Computed values

Crystal & Space group & Case & Functional & Remark & Result & experiment \\
\hline
Hg3S2Se & P3m1 & at 3 GPa & Stillinger-Weber (force field) & - & G_VRH 22.30 GPa; polycrystalline Young's modulus (Hill) 60.60 GPa; elastic constant C11 104.2 GPa; elastic constant C12 57.06 GPa; elastic constant C13 53.46 GPa; elastic constant C33 107.7 GPa & - \\
MnFeNi & P3m1 & - & MEAM (force field) & - & G_VRH 55.29 GPa; polycrystalline Young's modulus (Hill) 149.1 GPa; elastic constant C11 262.3 GPa; elastic constant C12 126.8 GPa; elastic constant C13 109.4 GPa; elastic constant C33 264.0 GPa & MnFeNi (alloy, Fm-3m): shear modulus = 76.1 GPa (293 K) \\
c-AsB & - & - & r2SCAN & - & G_VRH 136.9 GPa; polycrystalline Young's modulus (Hill) 310.9 GPa; elastic constant C11 290.3 GPa; elastic constant C12 68.10 GPa; elastic constant C44 157.4 GPa & shear modulus = 128 GPa (zincblende, single crystal, averaged), Young's modulus = 388 GPa (cubic, single crystal), C11 = 291 GPa (single crystal, 295 K, picosecond interferometry), C12 = 79.5 GPa (zinc blende, single crystal, from C11 and literature bulk modulus), C44 = 149 GPa (cubic, single crystal, 298 K) \\
N7Ta3Zr4 & C2/m & - & PET-MAD-S 1.6 (machine-learned potential) & - & G_VRH 110.1 GPa; polycrystalline Young's modulus (Hill) 284.9 GPa; isotropic Poisson ratio (VRH) 0.293; speed of sound (longitudinal, polycrystalline) 6.026 km s⁻¹; vt (polycrystal) 3.258 km s⁻¹; elastic Debye temperature θD 479.6 K & - \\
AlCu & Pm-3m & - & PET-MAD-S 1.6 (machine-learned potential) & doubtful: the cell is unstable against strain in DFT & G_VRH 31.01 GPa; polycrystalline Young's modulus (Hill) 85.73 GPa; elastic constant C11 131.6 GPa; elastic constant C12 116.3 GPa; elastic constant C44 70.87 GPa & AlCu (C2/m): Young's modulus = 155 GPa \\
Mg3SeTe2 & P3m1 & - & PET-OMAD-S+D3(BJ) (machine-learned potential) & - & G_VRH 9.66 GPa; polycrystalline Young's modulus (Hill) 26.84 GPa; elastic constant C11 54.98 GPa; elastic constant C12 37.09 GPa; elastic constant C13 30.92 GPa; elastic constant C33 58.27 GPa & - \\
GeSiS4 & I-4 & - & SevenNet-l3i5 (machine-learned potential) & - & G_VRH 13.71 GPa; polycrystalline Young's modulus (Hill) 33.52 GPa; elastic constant C11 36.74 GPa; elastic constant C12 1.02 GPa; elastic constant C13 19.56 GPa; elastic constant C33 39.34 GPa & - \\
AlInN2 & P3m1 & - & PBEsol & - & G_VRH 72.11 GPa; polycrystalline Young's modulus (Hill) 188.3 GPa; elastic constant C11 260.0 GPa; elastic constant C12 109.4 GPa; elastic constant C13 102.1 GPa & - \\
Sb2Te3 & R-3m & - & PET-MAD-S 1.6+D3(BJ) (machine-learned potential) & - & G_VRH 17.99 GPa; polycrystalline Young's modulus (Hill) 44.81 GPa; elastic constant C11 60.89 GPa; elastic constant C12 16.70 GPa; elastic constant C13 18.68 GPa; elastic constant C33 38.81 GPa & shear modulus = 18 GPa (polycrystal, 300 K, resonant ultrasound), Young's modulus = 45 GPa (polycrystal, 300 K, resonant ultrasound) \\
Al5PtTi2 & P2 & - & EAM (force field) & - & G_VRH 33.13 GPa; polycrystalline Young's modulus (Hill) 89.70 GPa; isotropic Poisson ratio (VRH) 0.354; speed of sound (longitudinal, polycrystalline) 5.201 km s⁻¹; vt (polycrystal) 2.474 km s⁻¹; elastic Debye temperature θD 326.6 K & - \\
Hg4SSe2Te & P3m1 & - & SevenNet-0 (machine-learned potential) & - & G_VRH 7.73 GPa; polycrystalline Young's modulus (Hill) 21.78 GPa; elastic constant C11 48.48 GPa; elastic constant C12 35.86 GPa; elastic constant C13 32.00 GPa; elastic constant C33 60.43 GPa & - \\
Al9MnVZn & P-6m2 & - & SevenNet-0 (machine-learned potential) & - & G_VRH 18.26 GPa; polycrystalline Young's modulus (Hill) 51.34 GPa; elastic constant C11 147.4 GPa; elastic constant C12 88.62 GPa; elastic constant C13 67.22 GPa; elastic constant C33 102.6 GPa & - \\
N3TaW2 & R32 & - & PET-OMat-S (machine-learned potential) & - & G_VRH 165.9 GPa; polycrystalline Young's modulus (Hill) 428.9 GPa; elastic constant C11 604.9 GPa; elastic constant C12 204.8 GPa; elastic constant C13 230.1 GPa; elastic constant C33 569.1 GPa & - \\
Ta2NbC3 & I4/mmm & - & PET-OMAD-S (machine-learned potential) & - & G_VRH 151.8 GPa; polycrystalline Young's modulus (Hill) 389.5 GPa; elastic constant C11 487.7 GPa; elastic constant C12 270.0 GPa; elastic constant C13 141.0 GPa; elastic constant C33 605.3 GPa & - \\
Al2CoTi & R3m & - & EAM (force field) & doubtful: it relaxed to a cell whose proportions differ from the given one's by over 8% & G_VRH 38.14 GPa; polycrystalline Young's modulus (Hill) 100.4 GPa; elastic constant C11 159.9 GPa; elastic constant C12 73.03 GPa; elastic constant C13 52.99 GPa; elastic constant C33 144.1 GPa & - \\
N4NbSc2Ta & P-6m2 & P-6m2 order with 20% unlike pairs & PET-OMAD-S (machine-learned potential) & - & G_VRH 153.0 GPa; polycrystalline Young's modulus (Hill) 381.5 GPa; elastic constant C11 451.5 GPa; elastic constant C12 146.8 GPa; elastic constant C13 145.2 GPa; elastic constant C33 484.5 GPa & - \\